hybrid DFT (HSE06) predicts that Rb3CuO2 (space group P21/c) has a theoretical largest eigenvalue gap in the neighborhood of the Fermi level of 3.092 eV and a theoretical HOMO-LUMO energy gap ΔEHL of 3.092 eV.
DFT-PBE gives a (001)-cut slab of Fe2Ni3 (slab thickness ca. 13 Å, Miller indices {110} in the underlying cubic lattice, Co substitution at the outermost Ni positions) a total magnetic moment per atom of 1.7 Bohr magnetons per atom.
PET-OMAD-S (machine-learned potential) predicts that Ti2TaMo3 (space group Cmmm) has a formation energy from the elements of -0.1 eV per atom.
DFT-PBEsol predicts that PdSn4 (space group Ccce) has a DOS within ~0.4 eV of EF of 0.382 states/eV per atom and a maximum zone-centre vibrational frequency of the computational cell of 165.6 cm^-1.
DFT-PBE gives La4P3N (space group Pm-3m) (remark: doubtful) an arithmetic mean of the Voigt and Reuss shear moduli of 47.23 GPa, a VRH Young's modulus of 117.7 GPa, a VRH Poisson's ratio of 0.246, an isotropic aggregate VP of 5.117 km s⁻¹, a vt (polycrystal) of 2.971 km s⁻¹ and a ΘD (elastic) of 332.6 K.
r2SCAN+D3(BJ) predicts that NbW3Se7S (space group Pm) has a volume of 21 Å^3/atom.
DFT-PBEsol gives MgCaZnO3 (space group P3m1) an a of 3.364 Å and a cell parameter along the c axis of 8.305 Å.
DFT-PBEsol predicts that Mg2In3GaO8 (space group R-3m) has a theoretical bandgap energy of 1.8 eV.
DFT-PBEsol predicts that the CrMo3C2N2(11-20) surface (space group P-3m1) (4.2 Å slab) (remark: doubtful) has a γ_surf of 3.3 J m-2.
rev-vdW-DF2 gives CrPtSe4 (space group P-3m1) a DOS within ~0.4 eV of EF of 0.364 states/eV per atom, a spin polarization near EF of 51.31 % and a maximum spin magnetic moment on a single atom of 2.702 μ_B.
PET-MAD-S 1.6 (machine-learned potential) gives HgZn3Te2Se2 (space group Cm) a volume of 27 Å^3/atom.
DFT-PBE predicts that the (110) surface of chalcopyrite CuInSe2 (space group I-42d) (4.2 Å film) has an ionization energy of 5.3 eV. When CuInSe2 (I-42d) is measured, the ionisation energy is 5.65 eV (single crystal, (011) face, photoelectron spectroscopy).
DFT-PBE gives a neutral C vacancy (site 3 of 6) in SnSi5C6 (space group P3m1) (48-atom cell, from the pure elements) an E_form of -0.1 eV.
DFT (LDA) gives a neutral Ti-on-Sb antisite in ZrTiAl2Sb2 (space group F222) (36-atom cell) a DOS within ~0.4 eV of EF of 0.583 states/eV per atom.
PET-OMAD-S+D3(BJ) (machine-learned potential) predicts that MoWO4 (space group P-6m2) (remark: doubtful: the cell and its end members may not have kept one structure) has an energy relative to the composition-weighted average of WO2 and MoO2 in their P63/mmc forms of 0.227 meV/atom.
HSE06@PBE predicts that a 2D sheet of ZrSSe (space group P3m1) (3-layer slab) has a theoretical Eg^dir of 2.292 eV.
DFT-PBEsol gives the MgLuYAl(1 1 0) surface (space group F-43m) (7.6 Å slab) a nearest-neighbor distance averaged over all atoms of 3.069 Å, a distance between the top and bottom atomic planes of the slab of 5.615 Å and a shortest interatomic distance of 3.042 Å.
PBE+D2 gives a 2D sheet of Sb2Se3 (space group Pnma) (1L) a conduction band minimum below the vacuum level of 4.4 eV. In the lab, Sb2Se3 (Pnma) shows an electron affinity of 4.15 eV.
DFT-PBEsol gives antifluorite Mg2Sn (space group Fm-3m) an a of 6.736 Å. In the lab, it shows a = 6.765 Å (300 K).
rev-vdW-DF2 gives a 2D sheet of MoReS4 (space group Pmmn) (1L) a work function φ of 4.5 eV.
DFT (r2SCAN) predicts that the neutral sulfur vacancy (next to 2 Cd and 2 Mg) in MgCd5S3Te3 (space group Pm) (relative to the pure elements, supercell of 24 atoms) (remark: doubtful: it includes the strain energy of another functional's geometry) has an E_form of 3.5 eV.
PET-OMat-S (machine-learned potential) gives TiTa3NbC5 (space group Imm2) a formation energy from the elements of -0.7 eV per atom.
PET-OMat-S (machine-learned potential) gives Co4Ni3PtB4 (space group Amm2) an arithmetic mean of the Voigt and Reuss shear moduli of 89.23 GPa, a VRH Young's modulus of 239.2 GPa, a maximum zone-centre vibrational frequency of the computational cell of 558.0 cm^-1 and an energy relative to the composition-weighted average of CoNiB and CoPtB in their Fmmm forms of -10.14 meV/atom.
PET-OMat-S (machine-learned potential) predicts that Zn4SnGeSi2N8 (space group P1) has a formation energy from the elements of -0.5 eV per atom.
DFT-PBE gives alpha-cristobalite GeO2 an a of 5.078 Å, a cell parameter along the c axis of 7.313 Å, a calculated density of 3.684 g/cm³, a nearest-neighbor distance averaged over all atoms of 1.779 Å and a shortest interatomic distance of 1.779 Å. In experiments on it, a = 4.99, c = 7.06 Å (α-cristobalite type). In experiments on GeO2 (rutile, P42/mnm), the density is 6.2777 g/cm³ (298 K, X-ray density).
RPBE gives the t-ZrO2(1 0 0) surface (9.0 Å slab) an ionization energy of 5.1 eV.
DFT-PBEsol gives the TiNiGe2(1 1 0) surface (space group Pmn21) (9.8 Å slab) a work function φ of 4.6 eV.
DFT (r2SCAN) predicts that Sn3PbSe4 (space group Pm-3m) has a formation energy from the elements of -0.5 eV per atom.
DFT-PBE predicts that a (11-20)-cut slab of CaSi2 (thickness ~10 Å, Sr replacing the outermost Ca atoms) has a nearest-neighbor distance averaged over all atoms of 2.631 Å, a z_max − z_min of the atomic positions of 8.430 Å and a substituent–host NN distance in the slab of 3.298 Å.
DFT (r2SCAN) gives the FeTaO4(0 0 1) surface (space group P21/c) (7.6 Å slab) (remark: not the ground state) an ionization energy of 6.2 eV.
SevenNet-l3i5 (machine-learned potential) gives ZnSiN2 (space group R3m) a formation energy from the elements of -0.5 eV per atom.
PBE+D3(BJ) gives a 2D sheet of MoPBr (space group P63mc) (2-layer slab) a cleavage energy of 1.1 J m-2.